Simulation summary

## BiVCl6 (space group R-3), +2% [0001] uniaxial strain
r²SCAN results
net spin moment: 0.25 μB/atom

## HfV2Ta6C6 (space group Immm), -3.6% equibiaxial strain in (010)
PET-OMAD-S (machine-learned potential) results
atomic volume: 11.8 Å3/atom

## Sc5GaN6 (space group C2/m)
GW (G0W0 from PBEsol) results
theoretical E_g: 1.44 eV

## Ta5Rh (space group Cmmm), +1% [100] uniaxial strain
r²SCAN results
length of lattice vector a: 3.309 angstrom
b-axis lattice constant: 13.59 angstrom
cell length c: 4.593 angstrom
crystal density: 16.20 g cm⁻³
average nearest-neighbor distance: 2.785 angstrom
minimum first-shell coordination distance d_min of Ta: 2.764 angstrom

## HfTi2Te6 (space group P-31m)
DFT-LDA results
remark: doubtful: the average over energy may be far from the value at the Fermi level itself, and can even change the other way
density of electronic states g(E) within roughly 0.2 eV on either side of the Fermi level: 0.490 states/eV per atom

## KErO2 (space group R-3m)
GGA-PBEsol results
remark: doubtful: the run may have ended in a false, metastable or unconverged electronic or spin state
theoretical E_g: 0.00 eV

## Mn2Co3NiAu2N (space group Fmm2)
DFT-LDA results
density of electronic states g(E) within roughly 0.2 eV on either side of the Fermi level: 0.881 states/eV per atom
spin polarization near the Fermi level: -33.79 %
largest on-site spin moment: 2.935 μ_B

## TaCo4Ti5 (space group P4/mmm)
SevenNet-0 (machine-learned potential) results
remark: doubtful: it relaxed to a cell whose proportions differ from the given one's by over 8%
C44: 36.01 GPa
Poisson's ratio (Hill): 0.430
polycrystalline longitudinal elastic wave velocity v_l: 5.294 km s⁻¹
isotropic aggregate V_S: 1.849 km s⁻¹
Debye temperature from elastic constants: 258.9 K

## Ru5Pt2Si2Ge2 (space group P3m1), at 10 GPa
MACE-MPA-0 (machine-learned potential) results
atomic volume: 14.1 Å3/atom

## C6H18Si2Se (space group C2/c)
r2SCAN+rVV10 results
remark: doubtful
directionally averaged hole effective mass (harmonic mean): 6.213 m₀

## Sr3PbSn2O9 (space group P-3m1)
r²SCAN results
atomic volume: 14.0 Å3/atom

## C2H8ClNOGe (space group P-1)
B3PW91 results
theoretical E_g: 5.79 eV

## Eu2MgH6 (space group P-3m1)
GGA-PBEsol results
length of lattice vector a: 5.292 angstrom
cell length c: 3.992 angstrom
crystal density: 5.732 g cm⁻³
average nearest-neighbor distance: 2.044 angstrom
measured: a = 5.506, c = 4.101 Å (joint refinement of neutron and synchrotron powder diffraction)

## Ag3NbSe3Te (space group R3m)
DD-RSH-CAM results
strong-absorption onset (α = 10 μm⁻¹): 3.187 eV
589 nm reflectivity: 19.92 %
refractive index n (λ = 589 nm): 2.612
imaginary part of the refractive index at 589 nm: 0.000
refractive index n (λ = 193 nm): 1.524
imaginary part of the refractive index at 193 nm: 1.226

## Hf3VSe8 (space group R-3m)
HSE06+D3(BJ) results
remark: doubtful
largest on-site spin moment: 1.765 μ_B

## Sr4Cu4TeSSe4 (space group P-1)
GGA-PBEsol results
theoretical E_g: 0.86 eV

## Y5AgSe8 (space group I-4)
mBJ results
remark: doubtful
directionally averaged hole effective mass (harmonic mean): 1.488 m₀

## C3H9ISn (space group P21/m), pressure: 4.5 GPa
rVV10 results
remark: doubtful: the cells may differ in a second way, such as a distortion that only some of them made, so their differences needn't come from the stated change
min. optical phonon freq. at Γ (imag. as negative): -153.1 cm⁻¹

## N (space group Cmcm), pressure: 3 GPa
G0W0+BSE results
binding energy E_bind of the lowest momentum-direct exciton: 5.002 eV
lowest dipole-allowed exciton energy: 11.55 eV
n(589 nm) with excitonic effects: 1.401
measured: N2 (solid) at ambient pressure: refractive index = 1.22 (at 488 nm, 60 K)

## Cd8Ge (space group I4/mmm)
PET-MAD-S 1.6 (machine-learned potential) results
isotropic shear modulus μ (Hill approximation): 3.77 GPa
isotropic Young's modulus in the Voigt–Reuss–Hill (VRH) scheme: 11.06 GPa
C11: 62.48 GPa
C12: 61.95 GPa
C13: 45.45 GPa
C33: 79.20 GPa

## VPt2Se3Te3 (space group Cm)
rev-vdW-DF2 results
atomic volume: 23.4 Å3/atom

## Y4Au3Sb (space group I4/mmm)
HSE12s results
theoretical E_g: 0.00 eV

## Cu3AgHf2S4Se2 (space group P1)
DFT-LDA results
electron band mass: 1.09 m₀

## Li7Mn5O12 (space group P2/m), -3% (100) biaxial strain, out-of-plane dimension fixed
HSE results
theoretical E_g: 0.00 eV

## Fe5CoNi4 (space group Cmmm)
GGA-PBEsol results
net spin moment: 1.69 μB/atom

## Cs2CdPbO4 (space group P1)
MACE-MPA-0 (machine-learned potential) results
isotropic shear modulus μ (Hill approximation): 26.17 GPa
isotropic Young's modulus in the Voigt–Reuss–Hill (VRH) scheme: 69.25 GPa
highest Γ-point phonon frequency of the simulation cell: 466.7 cm⁻¹
ΔE relative to the P2/m configuration: 10.96 meV atom⁻¹
Poisson's ratio (Hill): 0.323
polycrystalline longitudinal elastic wave velocity v_l: 3.741 km s⁻¹

## UNCl (space group P4/nmm), +1% uniaxial strain along [001]
r²SCAN results
net spin moment: 0.67 μB/atom

## In3AlAs2Sb2 (space group P-4m2), +3.6% uniaxial strain along [100]
GGA-PBEsol results
atomic volume: 29.9 Å3/atom

## C20H12I2N4O4 (space group Cc)
rVV10 results
average distance from the I site to its first coordination shell: 2.105 angstrom

## Ti4MoGa (space group P4/mcc)
DFT-LDA results
remark: doubtful: it includes the strain energy of another functional's geometry
enthalpy of formation: -0.06 eV per atom

## Ag2GaO4 (space group I41/a)
r²SCAN results
remark: doubtful: the average over energy may be far from the value at the Fermi level itself, and can even change the other way
density of electronic states g(E) within roughly 0.4 eV on either side of the Fermi level: 0.497 states/eV per atom

## MgSc2Zr (space group P4/mmm)
r²SCAN results
density of electronic states g(E) within roughly 0.2 eV on either side of the Fermi level: 0.977 states/eV per atom
⟨v_F⟩: 2.463 10⁵ m/s